Computed values

Task: estimate the rev-vdW-DF2 result for Mo2HfSe6 (space group C2/m).
Answer: V/N 22 Å3/atom

Q: What does DFT-r2SCAN give for cobalt palladium zirconium silicide (CoPdZrSi2) (space group C2)?
A: The V/N is 15 Å3/atom.

Task: estimate the PET-OMat-S (machine-learned potential) result for scandium indium sulfide (ScIn3S6) (space group R-3) (+1% equibiaxial strain in (10-10)).
Answer: V/N 23 Å3/atom

Q: What does DFT-PBEsol give for Na2O8IBr (space group I-4m2)?
A: The V/N is 16 Å3/atom.

Task: estimate the DFT-PBEsol result for the Ba-Zn-Ga-In compound BaZnGa2In (space group I-4m2).
Answer: V/N 23 Å3/atom

Measurements on NpSb (Fm-3m) find a volume of 30.58 Å³/atom (diffraction).
Q: What does DFT-HSE06 give for NpSb (space group Fm-3m)?
A: The V/N is 30 Å3/atom.

In experiments on unstrained BaFeO3 (R3m), the volume is 13.08 Å³/atom (293 K, diffraction).
Q: What does optPBE-vdW give for cubic perovskite BaFeO3 (-1.2% strain applied along the [111] axis)?
A: The V/N is 12 Å3/atom.

Q: What does PET-OMat-S (machine-learned potential) give for strontium palladium sulfide (SrPdS) (space group I41md)?
A: The V/N is 22 Å3/atom.

Task: estimate the DFT-PBEsol result for the Co-Ni-Au-Sn compound CoNiAu2Sn8 (space group Fmmm).
Answer: V/N 22 Å3/atom

Q: What does MACE-MPA-0+D3(BJ) (machine-learned potential) give for CuAgIn2S3Te (space group Cm)?
A: The V/N is 25 Å3/atom.

Q: What does DFT-HSE06 give for cadmium mercury telluride (CdHg3Te4) (space group I-42m) (+2% equibiaxial strain in (100))?
A: The V/N is 36 Å3/atom.

Task: estimate the DFT-PBEsol result for the Nb-Mn-Ru compound Nb4MnRu (space group Pmmn).
Answer: V/N 16 Å3/atom

Q: What does OFR2 give for lead zirconium nitride (PbZrN2) (space group I-42d)?
A: The V/N is 18 Å3/atom.

Q: What does EAM (force field) give for Pd3Cu2 (space group R-3m)?
A: The V/N is 14 Å3/atom.

Q: What does DFT-r2SCAN give for Tl3Na6SbAs2O12 (space group I222)?
A: The V/N is 16 Å3/atom.

In experiments on BeSiN2 (Pna21), the volume is 8.36 Å³/atom (diffraction).
Q: What does DFT-r2SCAN give for wurtzite-derived beryllium silicon nitride?
A: The V/N is 8 Å3/atom.

Q: What does DFT-r2SCAN give for Ba3FeSb2O6 (space group P-3m1)?
A: The V/N is 17 Å3/atom.

Q: What does DFT-PBEsol give for magnesium cadmium telluride (MgCdTe2) (space group P-3m1)?
A: The V/N is 27 Å3/atom.

Task: estimate the PET-OMat-S (machine-learned potential) result for GaAlB2As4 (space group Imm2).
Answer: V/N 19 Å3/atom

Experiment gives AsSb (R-3m) a volume of 25.35 Å³/atom (diffraction).
Q: What does r²SCAN+rVV10 give for AsSb (space group P63mc)?
A: The V/N is 32 Å3/atom.

Task: estimate the optPBE-vdW result for Ga6NP4As (space group P3m1) (P = 2.5 GPa).
Answer: V/N 19 Å3/atom

Q: What does DFT-PBEsol give for lanthanum nickel sulfide (LaNi2S4) (space group I41/a)?
A: The V/N is 19 Å3/atom.

Task: estimate the DFT-PBEsol result for V2FeNi3 (space group P4/mmm).
Answer: V/N 11 Å3/atom

Measurements on VN (Fm-3m) at ambient pressure find a volume of 8.79 Å³/atom (diffraction).
Q: What does GFN1-xTB (tight binding) give for rock salt vanadium nitride (space group Fm-3m) (P = 8 GPa)?
A: The V/N is 8 Å3/atom.